Calculated properties

Ti2RuPt5 (Pbam) / DFT-r2SCAN / near-Fermi-level density of states (DOS, window half-width ≈ 0.4 eV): 0.502 states/eV per atom
Nb2CuC MAX phase, molybdenum-for-niobium substitution (Mo_Nb), 1-in-16 replacement / DFT-r2SCAN / near-Fermi-level density of states (DOS, window half-width ≈ 0.4 eV): 0.609 states/eV per atom
Ta5Cr (Cmmm), neutral missing tantalum atom (v_Ta) (site 3 of 3), 24-atom supercell / optPBE-vdW / near-Fermi-level density of states (DOS, window half-width ≈ 0.4 eV): 1.190 states/eV per atom
La4Ni3O8 (I4/mmm), C substituting for O (site 1 of 3), 1 in 16 / DFT-PBEsol / near-Fermi-level density of states (DOS, window half-width ≈ 0.4 eV): 0.360 states/eV per atom / spin polarisation in the vicinity of the Fermi level: -11.54 % / net spin magnetisation per cell: 3.656 μ_B / largest on-site spin moment: 0.476 μ_B
TaWC (P-3m1) / DFT-r2SCAN / near-Fermi-level density of states (DOS, window half-width ≈ 0.4 eV): 0.336 states/eV per atom
La3PSe2 (C2/m), neutral Se vacancy (site 2 of 3), 36-atom cell / DFT-HSE06 / near-Fermi-level density of states (DOS, window half-width ≈ 0.4 eV): 0.380 states/eV per atom
D024 ZrPt3 (P63/mmc), Hf substituting for Zr (site 2 of 2), 1 in 8 / DFT-PBEsol / near-Fermi-level density of states (DOS, window half-width ≈ 0.4 eV): 0.210 states/eV per atom
L21 NbCo2Al / DFT (LDA) / near-Fermi-level density of states (DOS, window half-width ≈ 0.4 eV): 0.752 states/eV per atom / spin polarisation in the vicinity of the Fermi level: -3.80 % / largest on-site spin moment: 0.858 μ_B; vs lab value: ordered moment 0.67 μB (for Co)
ZrSnSSe3 (P1) / optPBE-vdW / near-Fermi-level density of states (DOS, window half-width ≈ 0.4 eV): 0.321 states/eV per atom
Mg2Ni3Si Laves phase, neutral antisite magnesium on the nickel sublattice (Mg_Ni), 24-atom supercell / DFT-HSE06 / near-Fermi-level density of states (DOS, window half-width ≈ 0.4 eV): 0.271 states/eV per atom
TaWS2Te2 (P-6m2), bismuth-for-tellurium substitution (Bi_Te), 1-in-8 replacement / r²SCAN+SOC / near-Fermi-level density of states (DOS, window half-width ≈ 0.4 eV): 0.453 states/eV per atom
MgScTiS4 (Imma), neutral antisite scandium on the magnesium sublattice (Sc_Mg), 28-atom supercell / DFT-PBEsol / near-Fermi-level density of states (DOS, window half-width ≈ 0.4 eV): 0.456 states/eV per atom / spin polarisation in the vicinity of the Fermi level: 29.49 % / net spin magnetisation per cell: 3.786 μ_B / largest on-site spin moment: 0.660 μ_B
AgCuZnGeTe4 (I-4), Pb substituting for Ag, 1 in 4 / DFT-HSE06 / near-Fermi-level density of states (DOS, window half-width ≈ 0.4 eV): 0.182 states/eV per atom
TiTaB3 (Cmcm), neutral missing tantalum atom (v_Ta), 50-atom supercell / DFT-r2SCAN / near-Fermi-level density of states (DOS, window half-width ≈ 0.4 eV): 0.208 states/eV per atom
Hf4ZnN2S (P-6m2), neutral missing sulfur atom (v_S), 32-atom supercell / r²SCAN+D3(BJ)-ATM / near-Fermi-level density of states (DOS, window half-width ≈ 0.4 eV): 0.318 states/eV per atom
Ta3Mo3C4 (P4mm), neutral missing molybdenum atom (v_Mo) (site 1 of 3), 40-atom supercell / DFT-PBEsol / near-Fermi-level density of states (DOS, window half-width ≈ 0.4 eV): 0.511 states/eV per atom